{"formula": "Sr₃TiAl₂O₉", "sg": "P3̄m1, trigonal", "case": "(0001) plane strained biaxially by -1%", "xc": "hybrid DFT (HSE06)", "computed band gap [eV]": 0.00}
{"formula": "Ba₄SbICl₄", "sg": "Cm, monoclinic", "xc": "DFT (PBEsol)", "Debye characteristic temperature from elastic data [K]": 146.1}
{"formula": "MnCo", "sg": "Pmma, orthorhombic", "xc": "DFT (r2SCAN)", "softest optical mode frequency at q = 0 (negative if unstable) [cm^-1]": 157.0}
{"formula": "Ag₂SnTe₃", "sg": "Cmc2₁, orthorhombic", "xc": "DFT (PBEsol)", "softest optical mode frequency at q = 0 (negative if unstable) [cm^-1]": 19.80}
{"formula": "SrMg₂H₆", "sg": "P3̄1m, trigonal", "xc": "DFT-LDA", "computed smallest direct gap [eV]": 2.532}
{"formula": "monoclinic AgCNS", "case": "shear strain of +4.5% between the [010] and [100] directions", "xc": "DD-RSH-CAM", "computed band gap [eV]": 4.47, "experiment": "AgCNS (C2/c): band gap 3.4 eV (powder, nanostructure, diffuse reflectance)"}
{"formula": "ZnAlAsSe", "sg": "R3m, rhombohedral", "xc": "PBEsol on HSE06 bands + spin-orbit coupling", "remark": "doubtful", "hole mobility in the ab plane at 300 K [cm²/Vs]": 175.7, "μ_h,c (300 K) [cm²/Vs]": 53.39, "⟨μ_h⟩ in the strained plane (300 K) [cm²/Vs]": 175.7, "component of the hole mobility tensor normal to the strained plane at 300 K [cm²/Vs]": 53.39}
{"formula": "zinc-blende GaN", "sg": "F-43m", "case": "-0.8% biaxial strain in the (001) plane", "xc": "PBEsol on HSE06 bands + spin-orbit coupling", "spherically averaged electron mobility μ_n (300 K) [cm²/Vs]": 2078, "electron mobility μ_n (avg. in strained plane, T = 300 K) [cm²/Vs]": 2078, "out-of-plane electron mobility at 300 K under in-plane strain [cm²/Vs]": 2080, "one-third of the trace of the hole mobility tensor at 300 K [cm²/Vs]": 118.2, "⟨μ_h⟩ in the strained plane (300 K) [cm²/Vs]": 125.3, "component of the hole mobility tensor normal to the strained plane at 300 K [cm²/Vs]": 104.1, "experiment": "unstrained GaN (zincblende, F-43m): hole mobility 350 cm²/(V s) (300 K); unstrained GaN (β, F-43m): electron mobility 760 cm²/(V s) (300 K, Hall mobility, relatively pure samples)"}
{"formula": "MgHgS2", "sg": "P3m1", "xc": "DFT (r2SCAN)", "atomic volume [A^3/atom]": 24.3}
{"formula": "SrZn₃Ag₂", "sg": "P6/mmm, hexagonal", "case": "lattice fixed to that of SrAu₃Ag₂", "xc": "DFT (r2SCAN)", "computed band gap [eV]": 0.00}
{"formula": "Ni2In-type CaF₂", "sg": "P6₃/mmc, hexagonal", "xc": "hybrid DFT (HSE06)", "remark": "doubtful: it includes the strain energy of another functional's geometry", "formation energy [eV per atom]": -3.86, "experiment": "CaF2 (Fm-3m): formation enthalpy -1215 kJ/mol (298.15 K)"}
{"formula": "Ni₂CuIn", "sg": "I4/mmm, tetragonal", "xc": "N12", "formation energy [eV per atom]": -0.16}
{"formula": "BaV₂As₂O₁₁", "sg": "R3̄m, rhombohedral", "xc": "hybrid DFT (HSE06)", "atomic volume [A^3/atom]": 14.1}
{"formula": "In₃AlAs₂Sb₂", "sg": "P3m1, trigonal", "case": "+1% axial strain in the [0001] direction", "xc": "PET-OMAD-S (machine-learned potential)", "energy difference ΔE with respect to the unstrained lattice [meV/atom]": 0.711, "uniaxial tensile stress (negative in compression) [GPa]": 0.783}
{"formula": "CsRbGeCl₄", "sg": "I4mm, tetragonal", "case": "under uniaxial strain of +2% in the [110] direction, other dimensions fixed", "xc": "DFT (PBEsol)", "remark": "without LO-TO splitting", "highest phonon wavenumber at q = 0 (without LO–TO splitting) [cm^-1]": 202}
{"formula": "AlGa3Se4F4", "sg": "P3m1", "case": "on the lattice of AlGa3S4F4", "xc": "HSE06+D3(BJ)", "computed smallest direct gap [eV]": 4.136}
{"formula": "PbSn₄SeTe₄", "sg": "I4/mmm, tetragonal", "xc": "HISS", "atomic volume [A^3/atom]": 31.4}
{"formula": "CaAlPO", "sg": "P63mc", "xc": "DFT (PBEsol)", "softest optical mode frequency at q = 0 (negative if unstable) [cm^-1]": 96.61, "mean clamped-ion dielectric constant": 6.102, "lattice thermal conductivity at 300 K, averaged over x, y and z [W/(m K)]": 11.04, "lattice contribution to the thermal conductivity normal to the c axis at 300 K [W/(m K)]": 12.33, "c-axis lattice thermal conductivity at 300 K [W/(m K)]": 8.461, "average lattice thermal conductivity of the isotopically pure crystal at 300 K [W/(m K)]": 11.16}
{"formula": "V₃Se₂", "sg": "I4/mmm, tetragonal", "xc": "DFT-LDA", "softest optical mode frequency at q = 0 (negative if unstable) [cm^-1]": 60.23}
{"formula": "Au₂CuPd₂Sn", "sg": "R3m, rhombohedral", "case": "lattice fixed to that of Au₂CuIn₂Sn", "xc": "DFT (r2SCAN)", "remark": "doubtful: a control may not isolate what it is meant to, or may not be quite as described", "density of states within about 0.2 eV of the Fermi energy [states/eV per atom]": 0.424}
{"formula": "RbLi₂SeCl", "sg": "I4mm, tetragonal", "xc": "RS-DDH", "computed band gap [eV]": 4.89}
{"formula": "Cd4S2SeTe", "sg": "I-42m", "xc": "SevenNet-l3i5 (machine-learned potential)", "formation energy [eV per atom]": -0.58}
{"formula": "Zn₅SSe₄", "sg": "R3m, rhombohedral", "xc": "DFT (r2SCAN)", "softest optical mode frequency at q = 0 (negative if unstable) [cm^-1]": 39.21, "lattice thermal conductivity at 300 K, averaged over x, y and z [W/(m K)]": 14.35, "lattice contribution to the thermal conductivity normal to the c axis at 300 K [W/(m K)]": 15.35, "average lattice thermal conductivity of the isotopically pure crystal at 300 K [W/(m K)]": 14.99}
{"formula": "InAlAsSb", "sg": "Pmm2, orthorhombic", "case": "+2.4% axial strain in the [010] direction", "xc": "DFT (PBEsol)", "remark": "without LO-TO splitting", "highest phonon wavenumber at q = 0 (without LO–TO splitting) [cm^-1]": 323}